DFT results

With DFT (LDA), we obtain for Ta2Mo4RuIr (Pmmm) a mean atomic volume of 15 Å3/atom.

With BEEF-vdW, we obtain for tetragonal ZnAg5P (No. 123) a mean atomic volume of 19 Å3/atom.

Calculations on monoclinic CdCu2GeSTe3 (No. 8) with MACE-MPA-0 (machine-learned potential) yield a mean atomic volume of 27 Å3/atom.

Calculations on monoclinic In3AlGa4As6Sb2 (No. 8) with DFT-r2SCAN yield a mean atomic volume of 26 Å3/atom.

Calculations on TaNbO5 (Cm) with DFT-HSE06 yield a mean atomic volume of 18 Å3/atom.

With LAK, we obtain for Sr2AgSbO6 (I4/m) a mean atomic volume of 14 Å3/atom.

With DFT-PBEsol, we obtain for hexagonal GaIrFe (No. 189) a mean atomic volume of 14 Å3/atom.

Calculations on rhombohedral TiInK2Cl6 (No. 148) with DFT-HSE06 yield a mean atomic volume of 31 Å3/atom.

With DFT-r2SCAN, we obtain for Pd3Sb2 (Ibam) a mean atomic volume of 19 Å3/atom.

Calculations on NiPdGe (P-62m) with DFT-r2SCAN yield a mean atomic volume of 14 Å3/atom.

With DFT-PBEsol, we obtain for rhombohedral Co8FeY2Lu (No. 160) a mean atomic volume of 14 Å3/atom.

With PET-OMat-S (machine-learned potential), we obtain for orthorhombic AuCu4Co3Ru (No. 44) a mean atomic volume of 13 Å3/atom.

Calculations on Li9Mg2CoO3 (P-3m1) with DFT-r2SCAN yield a mean atomic volume of 13 Å3/atom.

Calculations on tetragonal Pt2Rh (No. 141) with PET-MAD-S 1.6 (machine-learned potential) yield a mean atomic volume of 15 Å3/atom.

With BEEF-vdW, we obtain for cubic In4RhLa3 (No. 229) a mean atomic volume of 29 Å3/atom.

With DFT-HSE06, we obtain for tetragonal CaRb2H4 (No. 139) a mean atomic volume of 21 Å3/atom. Experimentally, it has a volume of 21.57 Å³/atom (diffraction).

With DFT-r2SCAN, we obtain for orthorhombic NbK3O2S2 (No. 42) a mean atomic volume of 27 Å3/atom.

Calculations on triclinic PtPdTc2O8 (No. 2) with DFT-PBEsol yield a mean atomic volume of 11 Å3/atom.

Calculations on rhombohedral CdZnCsBO3Cl2 (No. 146) with mBEEF yield a mean atomic volume of 25 Å3/atom.

Calculations on orthorhombic Zn3Hg2Se4Te (No. 44) with MACE-MPA-0 (machine-learned potential) yield a mean atomic volume of 28 Å3/atom.

With DFT-PBEsol, we obtain for tetragonal IrFe7 (No. 139) a mean atomic volume of 12 Å3/atom.

With DFT-r2SCAN, we obtain for monoclinic GaAl3BP5 (No. 8) a mean atomic volume of 18 Å3/atom.

With DFT-PBEsol, we obtain for orthorhombic Zr3PAs (No. 63) a mean atomic volume of 20 Å3/atom.

Calculations on InLiSi2O6 pyroxene with DFT-PBEsol yield a mean atomic volume of 11 Å3/atom. Experimentally, InLiSi2O6 (C2/c) has a volume of 11.19 Å³/atom (diffraction).